Calculated properties

Compound & Space group & Method & Volume per atom [Å³/atom] & measured \\
\hline
GaCu3Y3 & C2/m & r2SCAN & 21 & - \\
UCoI6 & P-1 & r2SCAN+U+rVV10 & 40 & - \\
Sc4Ir5In & P4/mmm & r2SCAN & 17 & - \\
MnNiSm2O6 & P2_1/c & r2SCAN+U & 11 & - \\
Y6PTe5 & C2/m & r2SCAN+rVV10 & 28 & - \\
CuCeTlS3 & Cmcm & r2SCAN & 24 & - \\
SrIrIn6 & P4/mmm & r2SCAN & 26 & - \\
Y3Pt2AgIn3 & P-62m & r2SCAN & 22 & - \\
Ga5RhHf & P4/mmm & r2SCAN & 17 & - \\
Fe2CoIr5 & I4/mmm & r2SCAN & 13 & - \\
Ga4Mg2Sr3 & C2/m & r2SCAN & 27 & - \\
MgNa3Rb3I8 & R-3m & r2SCAN+rVV10 & 41 & - \\
NbSnF6 & C2/m & r2SCAN & 19 & - \\
CuY2 & C2/m & r2SCAN & 26 & - \\
In2RaF8 & C2/m & r2SCAN & 13 & - \\
Pd5Sb2 & C2/m & r2SCAN & 17 & Pd5Sb2 (P63cm): volume = 16.54 Å³/atom (diffraction) \\
MnCuKBr5 & C2/c & r2SCAN+U+rVV10 & 29 & - \\
CuLiK2H4 & Fddd & r2SCAN & 16 & - \\
Co2TiSc & P4/mmm & r2SCAN & 14 & - \\
UCu2Cs2Se4 & C2/m & r2SCAN+rVV10 & 27 & - \\
KCu7S4 & P1 & r2SCAN & 16 & - \\
LuKFr2I6 & Fm-3m & r2SCAN+rVV10 & 48 & - \\
GaHgSBr & P3m1 & r2SCAN+rVV10 & 27 & - \\
RbScW2O8 (rubidium scandium double tungstate) & P-3m1 & r2SCAN & 19 & - \\
HfHg3Se2F6 & P-3m1 & r2SCAN & 19 & - \\
Ga2InPd2 & P-3m1 & r2SCAN & 18 & - \\
C8H8O5 & P-1 & r2SCAN+rVV10 & 9 & volume = 9.77 Å³/atom (100 K, diffraction) \\
Ba2SiSe4 & Pnma & r2SCAN+rVV10 & 30 & - \\
SnPtLaSi & P2_1/m & r2SCAN & 23 & - \\
Ga10PtSr3O20 & C2/m & r2SCAN & 13 & - \\
IrFe2Sr3O9 & C2/m & r2SCAN+U & 12 & - \\
CoBiBa2O5 & Cmc2_1 & r2SCAN+U & 17 & - \\